DFT results

- Ge3SiO8 in C2, No. 5, (001) plane strained biaxially by +2%, remaining dimensions unchanged: DFT (PBEsol) calculated smallest direct gap 3.753 eV
- In3Ga2AlP6 in Cm, +1% uniaxial strain along [100]: DFT (PBEsol) calculated smallest direct gap 0.897 eV
- In3GaO6 in R3, No. 146, -3% (0001) biaxial strain: HSE06@PBE calculated smallest direct gap 2.837 eV
- Pb5SSe4 in I4/mmm, No. 139: DFT (PBEsol) calculated smallest direct gap 0.159 eV
- tin(IV) oxide in C222_1, No. 20: HSE06@PBE calculated smallest direct gap 3.931 eV; vs lab value: SnO2 (rutile, P42/mnm): band gap = 3.8 eV (powder, UV-vis-NIR diffuse reflectance)
- Zn7CdS8 in P3m1, No. 156, same cell size and shape as MgZn7S8: DFT (LDA) calculated smallest direct gap 2.224 eV
- K2TaNbO6 in P4/mmm, No. 123, external pressure of 5 GPa: DFT (PBEsol) calculated smallest direct gap 1.929 eV
- B2NP in R3m, +0.8% biaxial strain in the (11-20) plane: DFT (r2SCAN) calculated smallest direct gap 1.380 eV
- Hf2ZrS3Se3, sheet, uniaxially strained by +2% along a shortest lattice vector, transverse dimensions unchanged: HSE06@PBE calculated smallest direct gap 1.907 eV
- aluminium antimonide: DFT (PBEsol) calculated smallest direct gap 1.464 eV; vs lab value: smallest direct gap = 2.22 eV (zincblende)
- BiAlO3 in R3m, No. 160: hybrid DFT (HSE06) calculated smallest direct gap 4.170 eV
- t-elemental selenium, +2% strain applied along the [11-20] axis: HSE06@PBE calculated smallest direct gap 1.754 eV; vs lab value: unstrained Se (P3221): smallest direct gap = 1.95 eV (at an unstated temperature)